DFT results

crystal	space group	case	theory	remark	magnetic moment per atom [μB/atom]	experimental value
NbMo2CrN4	P2/m	-	SCAN	-	0.00	-
ordered FeSn0.25Si0.75	R3	-	revPBE	-	0.50	-
CoFe	Cmmm	ε_[001] = +0.5%, uniaxial	DFT-PBE	-	2.13	unstrained CoFe (CsCl type (B2), Pm-3m): saturation moment per atom = 2.35 μB (atomically ordered)
Cs4F12PtRh	P-3m1	-	DFT-PBE	-	0.06	-
Ni	Im-3m	-	DFT-PBEsol	-	0.52	Ni (bcc, Im-3m): saturation moment per atom = 0.52 μB (film, grown on GaAs(100), thickness up to 3.5 nm)
GaMn3N	Pm-3m	biaxial ε_∥ = +1%, (001) plane	DFT (LDA)	-	0.59	-
CoPt2Ni	Cm	-	DFT-PBEsol	-	0.81	-
Au4MnO4	I-42m	ε_[001] = +1.5%, uniaxial	PBE+rVV10L	-	0.08	-
Br3NiRb	P63/mmc	-	PBEsol+U	-	0.40	-
Bi2FeO6Sc	R3	+2.4% [0001] uniaxial strain, lateral dimensions fixed	DFT-PBEsol	-	0.50	-
Mn3NaO8Y	P3m1	-	PBE+U	-	0.69	-
Fe3O6Te	R3	-	DFT-PBEsol	-	0.41	-
Co3Ni	P2/m	-	DFT (r2SCAN)	-	1.47	-
CuMnSe2	R-3m	-	DFT-PBEsol	-	1.00	-
CrFeO4	-	freestanding sheet, uniaxially strained in-plane by +3%, normal to a shortest lattice vector	hybrid DFT (HSE06)	-	0.67	-
Co2Fe2MnNiPdPt	R3m	pressure: 3 GPa	DFT-PBE	-	1.73	-
ReMoS3Se	P3m1	-	DFT (LDA)	-	0.04	-
Fe2Sn	Cmmm	-	revPBE	-	0.00	-
H2InFeO4	Pm	-	DFT (r2SCAN)	-	0.00	-
Fe2IP	R-3m	-	DFT-PBE	-	0.00	-
Cu3Fe	Fm-3m	-	BLYP	-	0.72	-
awaruite (FeNi3)	-	-	optB88-vdW	-	1.17	saturation moment per atom = 1.183 μB (magnetic induction)
NbO4V	Cmmm	-	SCAN	-	0.32	-
AlMnRuTa	F-43m	(001) biaxial strain, ε_∥ = -1.5%, ε_⊥ = 0	DFT (r2SCAN)	-	0.25	-
Co3FeMnNi3	Pmmm	-	DFT (LDA)	doubtful	1.02	-
CoIrMnNi5	Pmmm	-	DFT-PBEsol	-	1.02	-
CoMgO4Pb2	P4/mmm	-	DFT-PBE	-	0.08	-
Gd2O2Te	I4/mmm	-	DFT (LDA)	-	2.80	-
CoNa2O4Sn	C2/m	biaxial ε_∥ = -1%, (001) plane	r²SCAN+rVV10	-	0.38	-
NbO6RuSr2	I4/m	biaxial ε_∥ = -0.5%, (001) plane	rSCAN	-	0.10	-
Ag2CoCu	P2/m	biaxial ε_∥ = +1.6%, (010) plane	DFT (r2SCAN)	doubtful: the cells may be in different spin or electronic states, so their differences needn't come from the stated change	0.49	-
FeLaZn2	P4/mmm	-	DFT-PBE	not the ground state	0.54	-